{"compound": "LiAgAlInS4", "space_group": "I-4", "system": "[001]–[100] shear strain: +1.5%", "method": "GW (G0W0@HSE06)", "computed energy gap [eV]": 3.6}
{"compound": "calcium peroxide", "space_group": "C2/c", "method": "DFT-r2SCAN", "computed energy gap [eV]": 3.6}
{"compound": "KAlSeTe", "space_group": "I212121", "method": "DFT-PBEsol", "computed energy gap [eV]": 2.4}
{"compound": "InCuO", "space_group": "P21/m", "system": "under 4.5 GPa pressure", "method": "DFT-HSE06", "computed energy gap [eV]": 0.0}
{"compound": "ordered Ta2.5Nb1.5N3", "space_group": "C2/m", "method": "r2SCAN+SOC", "computed energy gap [eV]": 0.0}
{"compound": "Sc2S3", "space_group": "Fddd", "method": "DD-r2SCANH", "computed energy gap [eV]": 2.3, "lab value": "band gap = 2.53 eV (powder, diffuse reflection spectroscopy)"}
{"compound": "GdBiSO2", "space_group": "Cm", "method": "SCAN0", "computed energy gap [eV]": 3.2}
{"compound": "Na4SrCS", "space_group": "P-6m2", "method": "PBEsol+D3(BJ)+SOC", "computed energy gap [eV]": 0.0}
{"compound": "Ge6SnSe8", "space_group": "R-3", "system": "[1-100]–[0001] shear strain: +3.6%", "method": "DFT-HSE06", "computed energy gap [eV]": 0.8}
{"compound": "Nb4InAlC2", "space_group": "P-6m2", "method": "DFT-HSE06", "computed energy gap [eV]": 0.0}
{"compound": "CaHfN2", "space_group": "I41/amd", "system": "on the lattice of CaTiN2", "method": "HSE12s", "computed energy gap [eV]": 0.7}
{"compound": "calcium titanium sulfide", "space_group": "Pm-3m", "method": "WC", "computed energy gap [eV]": 0.0}
{"compound": "L12 FePd3", "space_group": "Pm-3m", "system": "under 2.5 GPa pressure", "method": "DFT (LDA)", "computed energy gap [eV]": 0.0, "lab value": "FePd3 (Pm-3m) at ambient pressure: band gap = 0 eV (a metal, no gap)"}
{"compound": "Cd3SbCl3", "space_group": "Pm-3m", "method": "WC", "computed energy gap [eV]": 0.0}
{"compound": "V5MnFe4", "space_group": "P4/mmm", "method": "WC", "remark": "doubtful", "computed energy gap [eV]": 0.0}
{"compound": "Rh3Al4", "space_group": "R-3m", "method": "DFT-HSE06", "computed energy gap [eV]": 0.0}
{"compound": "Li2BaPH", "space_group": "Cmcm", "method": "r2SCAN+rVV10", "computed energy gap [eV]": 1.6}
{"compound": "Pt3Se4Te2", "space_group": "Cm", "system": "under 3 GPa pressure", "method": "DFT (LDA)", "computed energy gap [eV]": 0.0}
{"compound": "NaLi3PtO4", "space_group": "P1", "system": "Cm ordering, 38% unlike pairs", "method": "DFT-PBEsol", "remark": "doubtful: the gap is so narrow that the bands may be crossed or inverted", "computed energy gap [eV]": 0.1}
{"compound": "Ca2PN3", "space_group": "Cmce", "method": "DD-PBE0", "computed energy gap [eV]": 4.1}
{"compound": "Ga4GeSb2Te", "space_group": "Cm", "method": "DFT-HSE06", "computed energy gap [eV]": 0.3}
{"compound": "In5SbTe9", "space_group": "P31m", "method": "HSE03", "computed energy gap [eV]": 0.0}
{"compound": "Sr2UNiO6", "space_group": "Fm-3m", "method": "DFT-r2SCAN", "computed energy gap [eV]": 1.1}
{"compound": "zirconia", "space_group": "P42/nmc", "method": "GW (G0W0@PBE)", "computed energy gap [eV]": 5.5, "lab value": "band gap = 5.8 eV (tetragonal)"}